Simulation summary

Hf3NbAlSi3 (Pm) | LDA | cell volume per atom 16.3 Å³/atom
Sr3Fe4Al4 (No. 217) | PBE | a-axis length 7.771 angstrom
half-Heusler TiPtSn (F-43m), +1.5% biaxial strain in the (001) plane | PBEsol | mass density 10.16 g/cc | average nearest-neighbor distance 2.678 angstrom | minimum first-shell coordination distance d_min of Ti 2.678 angstrom | longest Ti–neighbour distance in the first coordination sphere 2.678 angstrom | lattice strain Δd/d_0 of the (001) planes -1.572 %
NiFe (No. 166), +1.5% biaxial strain parallel to (0001) | PBE | cell volume per atom 11.6 Å³/atom [measured: unstrained NiFe (P4/mmm): volume 11.49 Å³/atom (diffraction)]
MgO (P42/mnm), +1% uniaxial strain along [001] | SevenNet-l3i5+D3(BJ) (machine-learned potential) | cell volume per atom 12.4 Å³/atom [measured: unstrained MgO (Fm-3m): volume 9.35 Å³/atom (300 K, diffraction)]
SrAl2ZrO6 (No. 123) | PBEsol | harmonic average of the effective mass of holes over crystal directions 0.771 mₑ
arsenic trisulfide, sheet, lattice parameters set to As2Se3 values | PBEsol | ionization potential 5.66 eV
Fe2Pt3Pd3 (No. 65), P = 20 GPa | PW91 | net magnetic moment μ 1.02 μ_B/atom
Tl4AgAlH8 (Cmmm) | PET-MAD-S 1.6 (machine-learned potential) | frequency of the lowest Γ-point optical mode (negative values denote imaginary frequencies) -381.9 cm-1
tin dioxide (No. 137) | r2SCAN0 | calculated lowest direct bandgap 3.717 eV [measured: SnO2 (rutile, P42/mnm): band gap 3.5 eV]
PbTaCSn (No. 160) | rev-vdW-DF2 | cell volume per atom 21.5 Å³/atom
WMo2 (P-3m1), +0.5% biaxial strain in the (0001) plane | r2SCAN | lattice strain Δd/d_0 of the (0001) planes -0.420 %
Li2GeO3 (Cmc21), +1% biaxial strain in the (010) plane | rigid-ion Morse (force field) | frequency of the lowest Γ-point optical mode (negative values denote imaginary frequencies) 127.7 cm-1
In2GaP3 (Imm2) | PBEsol | cell volume per atom 23.5 Å³/atom
TiNbO4 (No. 65) | PBEsol (remark: doubtful: it includes the strain energy of another functional's geometry) | E_f -2.85 eV/atom
Mn2PtNi5 (No. 123) | AM05 | DOS within ~0.2 eV of E_F 1.123 states/eV per atom | spin polarization near E_F 13.40 % | highest spin moment of any atom 3.185 μB